Calculated properties

When monoclinic ordered Ge$_{0.25}$Si$_{0.75}$ in #10 is calculated with PBE, the volume is 21 Å³ per atom.
We ran PBEsol on orthorhombic GeTi$_3$O$_8$ in #21 and found that its lattice constant a is 5.294 Å, its lattice constant b is 9.583 Å and its lattice constant c is 5.293 Å.
When tetragonal Co$_2$Ag(110) surface in #139 (5.7 Å slab) is calculated with EAM (force field), the surface energy is 1.4 J/m².
We ran PBE+D3(BJ) on hexagonal ordered Mo$_{0.5}$W$_{0.5}$S$_2$ in #187 and found that its computed widest gap near the Fermi level is 0.806 eV and its computed gap between filled and empty levels is 0.806 eV. As measured, Mo0.5W0.5S2 (alloy, P63/mmc) has a band gap of 1.4 eV (photoluminescence at ambient conditions).
We ran PBEsol on a neutral N vacancy (next to 3 Si) in Ge3Si3N8 in P-6 (28-atom cell) (remark: doubtful) and found that its net spin moment of the cell is 0.407 μB and its largest spin moment on one atom is 0.042 μB.
We ran MEAM (force field) on the (100) surface of CoNiAl2 in Pmma (8.1 Å film) and found that its surface energy is 1.6 J/m².
We ran LDA on cubic Cs$_2$NaScF$_6$ in #225 and found that its computed band gap is 7.1 eV.
When a 2D form of rhombohedral dibismuth triselenide (2 ML) is calculated with HSE06@PBE, the computed smallest direct gap is 0.878 eV. In the lab, Bi2Se3 (tetradymite-type layered, R-3m) shows an optical gap of 0.82 eV (few layers, film, 2 layers, optical absorption).
When a sheet of VReSe4 is calculated with PBE, the electron affinity is 4.1 eV.
We ran revPBE on rhombohedral MgSnAs$_2$ in #160 (remark: doubtful) and found that its density of states within about 0.2 eV of the Fermi level is 0.049 states/eV per atom.
When trigonal Na$_2$Li in #164 is calculated with PBEsol, the density of states within about 0.4 eV of the Fermi level is 0.475 states/eV per atom, the Drude plasma energy (mean over directions) is 5.770 eV, the Drude plasma energy (in the basal plane) is 5.857 eV, the Drude plasma energy (along c) is 5.590 eV, the resistivity times mean free path, ρλ (mean over directions) is 13.75 10⁻¹⁶ Ω m² and the resistivity times mean free path, ρλ (in the basal plane) is 13.35 10⁻¹⁶ Ω m².
We ran r²SCAN on α-sodium aluminum dioxide(11$\bar{2}$0) surface in #166 (4.3 Å slab) and found that its computed smallest direct gap is 2.965 eV.
We ran LDA on trigonal W$_2$Mo(10$\bar{1}$0) surface in #164 (7.7 Å slab) and found that its work function is 4.7 eV.
We ran PBEsol on trigonal Ga$_3$PAsSb(11$\bar{2}$0) surface in #156 (4.1 Å slab) and found that its mean distance to the nearest neighbour is 2.383 Å, its distance between the film's outermost nuclei is 3.012 Å and its shortest distance between two atoms is 2.290 Å.
We ran vdW-DF-cx on a 2D form of monoclinic Hf$_2$ZrS$_4$Se$_2$ in #12 (2 ML) (remark: doubtful) and found that its mean electron effective mass is 0.45 electron masses.
When the (010) surface of Ca2WN2 in C2/m (7.8 Å film) is calculated with RPBE, the density of states within about 0.2 eV of the Fermi level is 0.400 states/eV per atom.